DFT results

(001)-oriented monoclinic KNaMg₂Si₄O₁₀F₂ surface (C2/m) / r2SCAN (remark: may be polar) / γ_surf: 1.04 J m⁻²
AgMg2GaS4 (Pmn21) / HSE06 / calculated minimum direct band gap: 3.46 eV
monoclinic SrAuO₂ (C2/m) / HSE06 / calculated minimum direct band gap: 2.92 eV / calculated band gap including spin-orbit coupling: 2.79 eV
tetragonal HfSiO₄ (hafnium(IV) silicate) (I4₁/amd), temperature: 300, grain: 20 / PBEsol / largest eigenvalue of the κl tensor at 300 K (Peierls–Boltzmann equation, DFT-PBEsol): 20.94 W m⁻¹ K⁻¹ / average κL at 300 K without isotope scattering (PBEsol, phonon BTE): 19.60 W m⁻¹ K⁻¹ / 4ph share of the total scattering rate of heat-carrying phonons in a PBEsol phonon BTE calculation at 300 K: 3.4 % / MFP above which phonons contribute half of κL at 300 K from the Boltzmann transport equation with PBEsol: 88.0 nm / phonon thermal conductivity in the a direction at 300 K from the BTE with PBEsol force constants: 18.75 W m⁻¹ K⁻¹ / PBEsol phonon thermal conductivity in the b direction at 300 K from Boltzmann transport theory: 18.75 W m⁻¹ K⁻¹ [expt.: thermal conductivity = 11 W/(m K) (polycrystal, 295 K)]
tetragonal TbCo₉Si₂ (I4₁/amd) / r2SCAN, with independent particles / Im(ñ) of the film at 193 nm: 1.80 / n (film, λ = 193 nm): 1.56
orthorhombic HfTiN (Cmmm) / r2SCAN, intrinsic part, bands filled at 300 K / r2SCAN spin Hall conductivity with spin polarization parallel to the spin current: 92 ħ/e S/cm / σSH (r2SCAN): -267 ħ/e S/cm
hexagonal YGaO3 (P63cm) / r2SCAN+rVV10 / crystal density: 5.63 g/cm³ / energy relative to the most stable decomposition products: 39 meV atom⁻¹ / cohesive energy Ec: 6.24 eV atom⁻¹
Ti2Co3Sn2 (R3m) / r2SCAN+DMFT at 600 K with a fixed double counting / change in resistivity ρ on lowering the assumed scattering rate from Γ to Γ/10: 26 % / paramagnetic DMFT electronic thermal conductivity at 600 K: 2.4 W m⁻¹ K⁻¹
tetragonal ZnBe₃O₄ (I-42m) / r2SCAN / crystal density: 4.08 g/cm³ / energy relative to the most stable decomposition products: 82 meV atom⁻¹ / cohesive energy Ec: 5.57 eV atom⁻¹
BaSrZrSnO6 (F-43m), carriers: electrons / HSE06 / minimum vertical separation between the two lowest conduction bands near the CBM (HSE06, up to 5 eV): 0.14 eV
ZnMoTeO6 (P21212) / r2SCAN+D4 / crystal density: 5.38 g/cm³ / energy relative to the most stable decomposition products: 7 meV atom⁻¹ [expt.: density = 5.3 g/cm³ (orthorhombic, directly measured, not from cell)]
orthorhombic TiO(SO₄) (titanium oxide sulfate) (Pnma) / r2SCAN / cell volume per atom: 13.7 Å³/atom [expt.: volume = 12.95 Å³/atom (298 K, diffraction)]
orthorhombic BaPb (Cmcm) / r2SCAN / modulus of elasticity in shear: 15 GPa / E: 39 GPa
Th3C2O (Immm) / r2SCAN / magnetic moment: 0.00 μ_B/atom
cubic CaSiF₆ (calcium fluosilicate) (Fm-3m) / r2SCAN / formation energy from the elements: -3.77 eV atom⁻¹ [expt.: CaSiF6 (tetragonal): formation enthalpy = -2824 kJ/mol (298.15 K)]
monoclinic Sn₆S₅ (C2/m) / r2SCAN+rVV10 / formation energy from the elements: -0.32 eV atom⁻¹
K2TiO3 (Cmcm) / AMSET without the carriers' screening of phonons (r2SCAN's bands fitted to HSE06's, with spin-orbit coupling) / relative contribution of polar optical phonons to hole scattering in the pure crystal at 300 K: 94 % / p-type power factor anisotropy at 300 K (AMSET, best-axis peak over worst-axis value at the same doping): 26.4 / p-type PF_max (AMSET, best axis, 300 K): 3.5 μW/(cm K²) / hole conductivity σp from AMSET (10¹⁹ holes/cm³, 300 K): 3 S/cm / hole drift mobility μ computed using AMSET at a carrier density of 10¹⁹ cm⁻³ and 300 K: 2 cm² V⁻¹ s⁻¹
CaDy4Zn5 (P4/mmm) / linear response in r2SCAN / λ: 0.60
orthorhombic Mg₅Pb₂ (Ibam) / r2SCAN / magnetic moment: 0.00 μ_B/atom
tetragonal MgInAlS₄ (I-4) / r2SCAN+rVV10 / calculated Eg: 3.02 eV
(101)-oriented monoclinic Ba₄UN₄ surface (C2/m) / r2SCAN / γ_surf: 0.37 J m⁻²
(211)-oriented cubic GaAl₃ surface (Pm-3m) / r2SCAN+rVV10 / workfunction: 4.30 eV
orthorhombic La₂CuInS₅ (Pnma) / HSE06 / cell volume per atom: 21.5 Å³/atom
monoclinic Cu₂ZnSiSeS₃ (Cm), temperature: 300 / HSE06 / c-axis lattice thermal conductivity at 300 K from the Boltzmann transport equation with HSE06: 5.65 W m⁻¹ K⁻¹